{"formula": "V3GaC2", "sg": "P63/mmc, No. 194", "xc": "rVV10", "average volume per atom [Å^3/atom]": 11.2}
{"formula": "CaCuSb", "sg": "P63/mmc, No. 194", "observed": "volume = 23.29 Å³/atom (diffraction)", "xc": "DFT (r2SCAN)", "average volume per atom [Å^3/atom]": 23.4}